Simulation summary

- CdO [Fm-3m]: HSE06 formation energy per atom -1.0 eV/atom; vs observed: formation enthalpy -258 kJ/mol (298 K)
- rock-salt europium monotelluride: AM05 formation energy per atom -1.7 eV/atom; vs observed: formation enthalpy -389.9 kJ/mol, or -2.021 eV/atom (rock-salt, 298 K)
- Na₃Li(SO₄)₂·6H₂O [No. 161]: PBE0 formation energy per atom -1.4 eV/atom
- AlRe₂ [No. 139]: HSEsol formation energy per atom -0.3 eV/atom
- Ag₃Ba₄Ge₂₀ [No. 223]: BLYP formation energy per atom -0.2 eV/atom
- CsCl-type AgSc: PET-OMATPES (a learned potential that was trained on r²SCAN), at its own relaxed structure and not DFT's formation energy per atom -0.3 eV/atom; vs observed: formation enthalpy -52.5 kJ/mol
- osmium digermanide [No. 12]: HSEsol formation energy per atom -0.2 eV/atom
- low-temperature argyrodite SnAg₈Se₆: r²SCAN+D3 (remark: it relaxed far from the starting structure) formation energy per atom -0.2 eV/atom; vs observed: formation enthalpy -320.4 kJ/mol (298 K, EMF)